When spinel-type C4K2N4Zn is calculated with LAK, the isotropic shear modulus is 1.83 GPa, the isotropic Young's modulus is 5.35 GPa, the isotropic Poisson's ratio is 0.462, the elastic constant C11 is 30.7 GPa, the elastic constant C12 is 19.8 GPa and the elastic constant C13 is 19.8 GPa.
We ran SCAN on AlB2-type B2Sc and found that its isotropic shear modulus is 206 GPa, its isotropic Young's modulus is 460 GPa, its isotropic Poisson's ratio is 0.115, its elastic constant C11 is 522 GPa, its elastic constant C12 is 48.5 GPa and its elastic constant C13 is 65.5 GPa. Experimentally, it has a Young's modulus of 480 GPa (experiment quoted from Levchenko et al.).
We ran optB86b-vdW on AsCeRh (space group Pnma, #62) and found that its isotropic shear modulus is 34.3 GPa, its isotropic Young's modulus is 93.0 GPa, its isotropic Poisson's ratio is 0.354, its elastic constant C11 is 92.3 GPa, its elastic constant C12 is 70.0 GPa and its elastic constant C13 is 86.3 GPa.
When zinc-blende BP (space group F-43m) is calculated with r²SCAN0, the isotropic shear modulus is 182 GPa, the isotropic Young's modulus is 408 GPa, the isotropic Poisson's ratio is 0.118, the elastic constant C11 is 379 GPa, the elastic constant C12 is 77.4 GPa and the elastic constant C13 is 77.4 GPa. In experiments on BP (F-43m), the shear modulus is 136 GPa, the Young's modulus is 324 GPa, the Poisson's ratio is 0.19, the C11 is 315 GPa (cubic, single crystal, 298 K) and the C12 is 100 GPa (293 K).